[PBEsol] ordered Ti0.5Zr0.5N (P-6m2), on the lattice of HfZrN2: DOS within ~0.2 eV of E_F = 0.315 states/eV per atom, isotropically averaged Drude plasma energy = 4.078 eV, in-plane Drude plasma frequency = 3.144 eV, Drude ħω_p (c-axis component) = 5.489 eV, product of resistivity and electron mean free path, averaged over directions = 15.14 10⁻¹⁶ Ω m², ρ_0λ within the basal plane = 25.38 10⁻¹⁶ Ω m²
[PBEsol] Hf3Ge (Pm-3n): DOS within ~0.2 eV of E_F = 1.140 states/eV per atom, Hill shear modulus = 49.57 GPa, Hill-averaged Young's modulus = 131.2 GPa, c11 = 243.6 GPa, c12 = 63.77 GPa, c44 = 32.52 GPa
[vdW-DF-cx] MoSi2-type Ti2Pd (I4/mmm), +1.5% biaxial strain in the (001) plane, other dimensions held: DOS within ~0.2 eV of E_F = 0.631 states/eV per atom, mean Fermi velocity ⟨v_F⟩ = 4.150 10⁵ m/s
[AM05] B2 CuSc (Pm-3m): DOS within ~0.2 eV of E_F = 0.652 states/eV per atom, mean Fermi velocity ⟨v_F⟩ = 5.009 10⁵ m/s
[r²SCAN] tetragonal titanium hydride: DOS within ~0.2 eV of E_F = 0.331 states/eV per atom, mean Fermi velocity ⟨v_F⟩ = 2.797 10⁵ m/s, Hill shear modulus = 24.27 GPa, Hill-averaged Young's modulus = 69.05 GPa, c11 = 238.7 GPa, c12 = 108.0 GPa
[r²SCAN] D022 niobium trialuminide (I4/mmm), at 10 GPa (remark: doubtful): DOS within ~0.2 eV of E_F = 0.105 states/eV per atom
[r²SCAN] niobium dicarbide (NbC2) (P6/mmm), on the lattice of NbB2: DOS within ~0.2 eV of E_F = 0.494 states/eV per atom, mean Fermi velocity ⟨v_F⟩ = 7.798 10⁵ m/s
[revTPSS] SnNi2Ti (Fm-3m): DOS within ~0.2 eV of E_F = 0.635 states/eV per atom, mean Fermi velocity ⟨v_F⟩ = 3.213 10⁵ m/s
[PBE+D3(BJ)] aluminum (Al), -0.5% biaxial strain in the (110) plane: DOS within ~0.2 eV of E_F = 0.396 states/eV per atom, mean Fermi velocity ⟨v_F⟩ = 14.25 10⁵ m/s, isotropically averaged Drude plasma energy = 12.38 eV, product of resistivity and electron mean free path, averaged over directions = 5.092 10⁻¹⁶ Ω m² [experiment: unstrained Al (Fm-3m): plasma energy = 15 eV, product of resistivity and mean free path = 7.6 10⁻¹⁶ Ω m² (single crystal, by Fuchs' model, residual resistivity against thickness)]
[LDA] CuPt2 (P-3m1): DOS within ~0.2 eV of E_F = 0.957 states/eV per atom, mean Fermi velocity ⟨v_F⟩ = 4.720 10⁵ m/s, isotropically averaged Drude plasma energy = 7.715 eV, in-plane Drude plasma frequency = 8.247 eV, Drude ħω_p (c-axis component) = 6.522 eV, product of resistivity and electron mean free path, averaged over directions = 5.422 10⁻¹⁶ Ω m²
[r²SCAN] LiScGe (P63mc): DOS within ~0.2 eV of E_F = 0.191 states/eV per atom
[r²SCAN+rVV10] Pt2Mo5Ta (P-4m2): DOS within ~0.2 eV of E_F = 1.013 states/eV per atom
[r²SCAN] NiAs-type SnPt: DOS within ~0.2 eV of E_F = 0.342 states/eV per atom, mean Fermi velocity ⟨v_F⟩ = 11.07 10⁵ m/s, isotropically averaged Drude plasma energy = 7.434 eV, in-plane Drude plasma frequency = 8.101 eV, Drude ħω_p (c-axis component) = 5.877 eV, product of resistivity and electron mean free path, averaged over directions = 10.19 10⁻¹⁶ Ω m²
[PBEsol] WC-type niobium nitride, at 1.5 GPa: DOS within ~0.2 eV of E_F = 0.119 states/eV per atom, isotropically averaged Drude plasma energy = 1.673 eV, in-plane Drude plasma frequency = 1.786 eV, product of resistivity and electron mean free path, averaged over directions = 56.17 10⁻¹⁶ Ω m², ρ_0λ within the basal plane = 50.22 10⁻¹⁶ Ω m², c-axis resistivity–mean free path product = 73.64 10⁻¹⁶ Ω m² [experiment: NbN (Fm-3m): plasma energy = 9.15 eV (film, Drude-Lorentz fit to a published dielectric function), plasma energy = 7.17 eV (film, 295 K, Drude-Lorentz fit to published optical spectra)]
[PBEsol] RhPtTi2 (P4/mmm): DOS within ~0.2 eV of E_F = 1.204 states/eV per atom, mean Fermi velocity ⟨v_F⟩ = 3.372 10⁵ m/s
[PBEsol] beryllium (Be) (P63/mmc), at 10 GPa: DOS within ~0.2 eV of E_F = 0.056 states/eV per atom, isotropically averaged Drude plasma energy = 5.812 eV, in-plane Drude plasma frequency = 6.235 eV, Drude ħω_p (c-axis component) = 4.857 eV, product of resistivity and electron mean free path, averaged over directions = 18.70 10⁻¹⁶ Ω m², ρ_0λ within the basal plane = 16.59 10⁻¹⁶ Ω m²